First-principles data

| formula | space group | case | experiment | method | V/N [Å^3/atom] |
|---|---|---|---|---|---|
| CrF3Rb | P3121, No. 152 | - | - | r2SCAN meta-GGA | 15 |
| Br2Cu | P21/c, No. 14 | - | Br2Cu (C2/m): volume 25.58 Å³/atom (293 K, diffraction) | r2SCAN+rVV10 | 24 |
| MgB2O4 | P21/c | - | - | r2SCAN meta-GGA | 9 |
| NaZn4TlSb4 | I4 | - | - | r2SCAN meta-GGA | 26 |
| FePtSn2Ta2 | P-4m2, No. 115 | - | - | r2SCAN meta-GGA | 19 |
| IrSbI | P21/c | - | - | r2SCAN meta-GGA | 24 |
| SnYZr | Pnma, No. 62 | non-spin-polarized | - | r2SCAN meta-GGA | 26 |
| ClKO4 | Cmcm, No. 63 | - | ClKO4 (Pnma): volume 14.80 Å³/atom (120 K, diffraction) | r2SCAN meta-GGA | 17 |